Calculated properties

Within DFT-LDA, LiPdGa2 (space group Fm-3m) is found to have a density of states within about 0.2 eV of the Fermi level of 0.215 states/eV per atom and a mean Fermi velocity of 10.89 10⁵ m/s.
Within rev-vdW-DF2, ordered Ga1.5Al1.5N2Sb (space group P3m1) is found to have an energy of formation of -0.72 eV/atom.
SrPbZr2O6 (space group I-42m) (+3% isotropic strain within the (001) plane) was studied in DFT (PBEsol), where its theoretical smallest direct gap equals 3.224 eV.
Within WC, CaMgCo2Al8 (space group Cmmm) is found to have a density of states within about 0.4 eV of the Fermi level of 0.294 states/eV per atom.
ordered In0.5GaAl0.5O3 (space group R3) ([1-100] axis strained uniaxially by +3%) was studied in DFT (PBEsol), where its lattice constant c equals 13.56 Å, its density equals 6.100 g/cm³, its mean distance to the nearest neighbour equals 1.936 Å, its shortest distance from In to its first shell of neighbours equals 2.080 Å, its longest distance from In to its first shell of neighbours equals 2.316 Å and its mean transverse strain equals -0.909 %.
Within r²SCAN+SOC, Hf2AgIn (space group P4mm) is found to have a density of states within about 0.2 eV of the Fermi level of 0.560 states/eV per atom and a mean Fermi velocity of 4.059 10⁵ m/s.
Within PET-OMAD-S (machine-learned potential), Si6C5Ge (space group Pmm2) is found to have a volume of 11.6 Å³/atom.
cubic SrZrO3 (space group Pm-3m) was studied in PET-OMAD-S (machine-learned potential), where its lowest optical phonon at the zone centre (negative if imaginary) equals -83.55 cm⁻¹.
Te-I was studied in PET-MAD-S 1.6 (machine-learned potential) (remark: doubtful: it includes the strain energy of another functional's geometry), where its energy relative to the P3121 structure equals -0.81 meV/atom.
Within vdW-DF-cx, ordered Ta0.5Nb0.5N (space group Amm2) (remark: doubtful: it includes the strain energy of another functional's geometry) is found to have an energy of formation of -1.60 eV/atom.
LaH2F (space group P6/mmm) (-2% uniaxial strain along [11-20]) was studied in PW91, where its volume equals 17.4 Å³/atom.
In the lab, MoSSe (P3m1) shows an optical gap of 1.68 eV (film, 1 layer, photoluminescence). Within TASK, MoSSe (space group P63mc) ([1-100] axis strained uniaxially by +1.6%) (remark: doubtful: the k-points may have missed a band edge, or a crossing of bands) is found to have a theoretical band gap of 0.92 eV.